DFT results

| Formula | Space group | Case | measured | Method | Remark | Cell volume per atom [A^3/atom] |
|---|---|---|---|---|---|---|
| ruthenium silver oxide RuAgO3 | Pmmm, orthorhombic | - | - | MACE-MPA-0 (machine-learned potential) | - | 12.4 |
| Ga2InN2As | Imm2, orthorhombic | +0.75% biaxial strain in the (001) plane | - | MACE-MPA-0 (machine-learned potential) | doubtful: it relaxed to a cell whose proportions differ from the given one's by over 8% | 16.5 |
| cesium sodium copper oxide CsNa2CuO2 | I4/mmm, tetragonal | - | - | r²SCAN | - | 17.6 |
| Cd5OTe4 | I-4m2, tetragonal | - | - | GGA-PBEsol | - | 29.2 |
| tantalum nickel silicide TaNiSi | F-43m, cubic | at 5 GPa | - | HSE12s | - | 14.4 |
| yttrium scandium indium nitride YSc2In2N5 | Cm, monoclinic | +3% biaxial strain in the (001) plane | - | MACE-MPA-0 (machine-learned potential) | - | 13.3 |
| thorium osmium hydride ThOsH6 | R-3m, rhombohedral | +3% biaxial strain in the (10-10) plane | - | r²SCAN+rVV10 | - | 8.9 |
| Si7C | Pmm2 | - | - | GGA-PBEsol | - | 17.1 |
| NaK2OCl | P4/mbm | - | - | GGA-PBEsol | - | 23.8 |
| alpha-Si3N4 | - | +3% biaxial strain in the (11-20) plane | unstrained Si3N4 (P31c): volume 10.49 Å³/atom (diffraction) | GFN1-xTB (tight binding) | - | 11.9 |
| LiCuHgSiS4 | I-4 | - | - | HSE | - | 20.0 |
| In2B3AsBi4 | R3m, rhombohedral | - | - | HSE | - | 24.5 |
| 10H-ZnS | P6_3mc, hexagonal | - | volume 19.76 Å³/atom (10-layer polytype, diffraction) | MACE-MPA-0 (machine-learned potential) | - | 20.2 |
| Al2PdIr2FeTi2 | P-4m2, tetragonal | +1% biaxial strain in the (001) plane | - | GGA-PBEsol | - | 13.8 |
| CsRbGeCl4 | I4mm | - | - | r²SCAN | - | 33.0 |
| AgYSSe | Cmm2, orthorhombic | - | - | GGA-PBEsol | - | 22.2 |
| Heusler MnCo2Si | Fm-3m | +1% biaxial strain in the (001) plane | unstrained MnCo2Si (Fm-3m): volume 11.09 Å³/atom (diffraction) | GGA-PBEsol | - | 10.8 |
| Zn3PI3 | Pm, monoclinic | - | - | r²SCAN | - | 30.0 |
| BiGa2SbO8 | Immm, orthorhombic | - | - | MACE-MPA-0 (machine-learned potential) | - | 11.8 |
| WC-type RuB | - | -2% biaxial strain in the (10-10) plane | - | r²SCAN | - | 9.8 |
| SrCaPt3Zn intermetallic | R3m, rhombohedral | at 20 GPa | - | revTPSS | - | 16.6 |
| barium indium nitride BaInN | P4/nmm, tetragonal | - | - | r²SCAN+rVV10 | - | 23.5 |
| L10 VIr | P4/mmm | - | volume 13.79 Å³/atom (diffraction) | LDA | - | 13.2 |
| SiO2 | C2 | +1.5% uniaxial strain along [100] | unstrained SiO2 (P3121): volume 12.58 Å³/atom (diffraction) | GGA-PBEsol | - | 17.3 |
| CuGa2AsSeS | C2221 | - | - | GGA-PBEsol | - | 20.8 |
| magnesium cadmium zinc selenide MgCdZnSe3 | Cm, monoclinic | - | - | PET-OMat-S (machine-learned potential) | - | 26.8 |
| yttrium scandium indium nitride YScIn2N4 | I4/mmm, tetragonal | - | - | PET-OMat-S+D3(BJ) (machine-learned potential) | - | 12.9 |
| Cu2In | C2/c | +1.2% biaxial strain in the (010) plane | - | HSE | - | 15.4 |
| CsIBr2 | P6_3/mmc, hexagonal | - | - | SevenNet-l3i5 (machine-learned potential) | - | 63.2 |
| hafnium zirconium niobium nitride HfZrNbN3 | P-6m2, hexagonal | - | - | GGA-PBEsol | - | 11.2 |
| LaSrS2F | P4/nmm, tetragonal | - | - | HISS+SOC | - | 24.1 |
| indium gallium aluminum phosphide In3Ga2AlP6 | Pmm2, orthorhombic | - | - | PET-OMat-S (machine-learned potential) | - | 23.5 |